Computed values

With r²SCAN, we obtain for Co3Zr3Sb4 (Fdd2, orthorhombic) a volume of 19.0 Å^3/atom.
Calculations on AuBa2PF2 (P63/mmc, hexagonal) with r²SCAN yield a volume of 22.9 Å^3/atom.
With r2SCAN+rVV10, we obtain for Bi2In2Tl (P-3m1, trigonal) a volume of 33.2 Å^3/atom.
With HSE06, we obtain for RbNaBe2B2O6 (P-3m1, trigonal) a volume of 12.8 Å^3/atom.
With r²SCAN, we obtain for WNbCsO6 (Ima2, orthorhombic) a volume of 15.7 Å^3/atom.
Calculations on ScCsCl3 (P63/mmc, hexagonal) with r²SCAN yield a volume of 29.0 Å^3/atom. Experiment gives ScCsCl3 (P63/mmc) a volume of 28.28 Å³/atom (diffraction).
With r²SCAN, we obtain for WAgSbO6 (Ima2, orthorhombic) a volume of 15.1 Å^3/atom.
With PBEsol, we obtain for BiZnPd (F-43m, cubic) a volume of 20.8 Å^3/atom.
With r²SCAN, we obtain for orthorhombic perovskite InBiO3 (Pna21, orthorhombic) a volume of 14.2 Å^3/atom. In experiments on it, the volume is 13.99 Å³/atom (diffraction).
Calculations on CaZrB2O6 (R-3, rhombohedral) with r2SCAN+rVV10 yield a volume of 11.2 Å^3/atom.
With r2SCAN+rVV10, we obtain for Sn2BaS5 (Pccn, orthorhombic) a volume of 25.3 Å^3/atom. Experimentally, it has a volume of 25.21 Å³/atom (293 K, diffraction).
Calculations on InScRb2O4 (I-4, tetragonal) with r²SCAN yield a volume of 19.3 Å^3/atom.
With r²SCAN, we obtain for BN (P63/mmc) a volume of 9.3 Å^3/atom. Experimentally, it has a volume of 9.04 Å³/atom (diffraction).
With PBEsol, we obtain for ThBe2B2O7 (Pmn21, orthorhombic) a volume of 8.3 Å^3/atom.
With PBE, we obtain for RhBiO (P4/nmm, tetragonal) a volume of 17.3 Å^3/atom.
Calculations on Sn2ZnSrO6 (R3, rhombohedral) with HSE06 yield a volume of 14.8 Å^3/atom.
With PBE, we obtain for Li3B2H (Cmcm) a volume of 10.4 Å^3/atom.
With r²SCAN, we obtain for PdNa2H2 (I4/mmm, tetragonal) a volume of 13.9 Å^3/atom.
With r²SCAN, we obtain for HgKCs2H4F (I4/mcm, tetragonal) a volume of 22.3 Å^3/atom.
Calculations on Li2HgS2 (P-4m2) with r2SCAN+rVV10 yield a volume of 19.4 Å^3/atom.
Calculations on NiCa2Se (Cmcm, orthorhombic) with r²SCAN yield a volume of 24.8 Å^3/atom.
Calculations on K2AgBi (Cmcm) with r2SCAN+rVV10 yield a volume of 34.7 Å^3/atom. Experimentally, K2AgBi (C2221) has a volume of 35.01 Å³/atom (diffraction).
Calculations on RhLuC2 (Amm2, orthorhombic) with r2SCAN+rVV10 yield a volume of 12.5 Å^3/atom.
With r2SCAN+rVV10, we obtain for SbOF3 (P-1, triclinic) a volume of 13.0 Å^3/atom.
Calculations on Zn2PtPdBa (I4mm, tetragonal) with LDA yield a volume of 19.7 Å^3/atom.
With r²SCAN, we obtain for SrB2S4 (Cc, monoclinic) a volume of 22.1 Å^3/atom. When SrB2S4 (R-3) is measured, the volume is 21.93 Å³/atom (diffraction).
Calculations on ZnPd2Mg (P4/mmm, tetragonal) with r²SCAN yield a volume of 14.8 Å^3/atom.
With PBEsol, we obtain for Al5PdSc (P4/mmm, tetragonal) a volume of 17.0 Å^3/atom.
Calculations on CaBaH2I2 (P4mm, tetragonal) with rev-vdW-DF2 yield a volume of 26.0 Å^3/atom.
Calculations on rhombohedral AlBiO3 (R3c, rhombohedral) with r²SCAN yield a volume of 11.1 Å^3/atom.
Calculations on Tl2Pd2Sr (I4/mmm, tetragonal) with r²SCAN yield a volume of 25.2 Å^3/atom.
With r²SCAN, we obtain for ThIrSi (Pnma) a volume of 19.4 Å^3/atom.